Computed values

| compound | system | method | Gibbs free energy relative to the stable Pourbaix phases at 1.23 V and pH 7 [eV/atom] | mole fraction of constituent elements other than O and H leached or evolved as gas at 1.23 V, pH 7 [%] | volume of O-bearing solid corrosion products normalized to the volume of material consumed (pH 7, 1.23 V) |
|---|---|---|---|---|---|
| γ-Fe2WO6 | pH: 7 | a Pourbaix diagram (r²SCAN, with tabulated energies of ions and oxides) | 0.05 | 33 | 0.5 |